1. trigonal SnZrS3Se (space group #156), (0001) biaxial strain, ε = +1.5%: GW (G₀W₀@PBE) computed energy band gap 1.34 eV
2. tetragonal Mn2BaAs2 (space group #139), (001) biaxial strain, ε = +1%: DFT-PBEsol computed energy band gap 0.00 eV; vs experiment: unstrained Mn2BaAs2 (I4/mmm): band gap = 0.86 eV (single crystal, infrared transmission)
3. rhombohedral GeSb2Se4 (space group #166), (0001) biaxial strain, ε = +1.5%: DFT-PBE computed energy band gap 0.00 eV
4. cubic perovskite CaCsF3 (space group #221), +2% biaxial (001) strain at constant perpendicular cell length: DFT (LDA) computed energy band gap 6.71 eV
5. B4 MgO, at 3 GPa: HSE06@PBE computed energy band gap 5.13 eV; vs experiment: MgO (rock-salt, Fm-3m) at ambient pressure: band gap = 8.0 eV (approximate value)
6. trigonal ordered Cd0.75Hg0.25S (space group #156), uniaxial strain ∥ [11-20]: +2%, transverse dimensions constant: DFT-PBE computed energy band gap 0.51 eV
7. Al3PAsSb (space group P3m1): B3PW91 computed energy band gap 1.49 eV
8. cubic PbCa3S (space group #221), at 1 GPa: PBE0 computed energy band gap 1.04 eV